## rutile nickel fluoride
vdW-DF3-opt2 results
formation energy per atom: -1.79 eV atom⁻¹
expt.: formation enthalpy -651.5 kJ/mol, or -2.251 eV/atom (298 K)

## Ta3Ba4LiO12 in P6_3mc, No. 186
r²SCAN+rVV10 results
cell length a: 5.777 angstrom
c: 19.058 angstrom
expt.: a = 5.802, c = 19.085 Å (8H perovskite)

## KIO4 in I41/a
RPBE results
formation energy per atom: -0.57 eV atom⁻¹
expt.: formation enthalpy -467.2 kJ/mol (298 K)

## CeNaP2Se6 in P2_1/c, No. 14
AM05 results
formation energy per atom: -0.73 eV atom⁻¹

## YbAl2 in Fd-3m
rev-vdW-DF2 results
cell length a: 7.830 angstrom
expt.: a = 7.88 Å (MgCu2 type (C15))

## C15 Al2Ca in Fd-3m, No. 227
r²SCAN+rVV10 results
bulk modulus B: 62 GPa
expt.: bulk modulus 47 GPa

## Sr2V3O18Se5 in Pnma, No. 62
GGA-PBEsol results
cell length a: 16.568 angstrom
unit-cell parameter b: 10.626 angstrom
c: 9.040 angstrom
expt.: a = 16.921, b = 10.644, c = 9.059 Å (293 K, diffraction, on the paper's own axes)

## Li2BeF4 in R-3
r²SCAN results
atomic volume: 10.8 A^3/atom
expt.: volume 10.82 Å³/atom (diffraction)